Calculated properties

[MACE-MPA-0+D3(BJ) (machine-learned potential)] cubic zinc selenide, at 2 GPa (remark: without LO-TO splitting): highest optical phonon frequency at Γ = 217 cm⁻¹; vs measured: ZnSe (zinc blende, F-43m) at ambient pressure: highest zone-centre phonon 205 cm⁻¹ (powder, 300 K, Raman scattering)
[HSE06] NaHgSbO4 (#82) (remark: doubtful: it relaxed to a cell whose proportions differ from the given one's by over 8%): lowest Γ-point phonon frequency excluding acoustic modes (imaginary reported as negative) = 31.22 cm⁻¹
[HSE06] Co4Ni2Pt3 (#12): density of electronic states g(E) within roughly 0.4 eV on either side of the Fermi level = 0.362 states/eV per atom, near-EF spin polarization = -24.25 %, largest local magnetic moment (spin contribution) = 2.224 μ_B
[LDA] ReVS3Te (P3m1): density of electronic states g(E) within roughly 0.2 eV on either side of the Fermi level = 0.898 states/eV per atom, near-EF spin polarization = -16.92 %, largest local magnetic moment (spin contribution) = 0.376 μ_B
[r2SCAN+D4] RbCdF2Br (#99): mean atomic volume = 24 A^3/atom
[PET-OMat-S (machine-learned potential)] MgAu2Al (#194): bulk modulus K = 94 GPa
[ωB97X] YScGaN3 (#156), +1.5% uniaxial strain along [1-100], other dimensions held: calculated band gap = 6.4 eV
[SevenNet-l3i5 (machine-learned potential)] FeSn2 (Fmmm): mean atomic volume = 19 A^3/atom; vs measured: FeSn2 (I4/mcm): volume 18.97 Å³/atom (diffraction)
[PBEsol] BaSrAu2P2 (#164), on the lattice of BaSrAg2P2: lowest Γ-point phonon frequency excluding acoustic modes (imaginary reported as negative) = 58.21 cm⁻¹
[MGGAC] GdGa3O6 (#146), -1.2% uniaxial strain along [0001]: calculated band gap = 3.8 eV
[PBEsol] BaSr5Se2Te4 (#12): calculated band gap = 1.5 eV
[r²SCAN] AlZr3 (P-6m2), on the lattice of MgZr3: basal-plane resistivity scaling figure of merit (ρ0λ) = 12.64 10⁻¹⁶ Ω m², ρλ along the c-axis = 16.48 10⁻¹⁶ Ω m²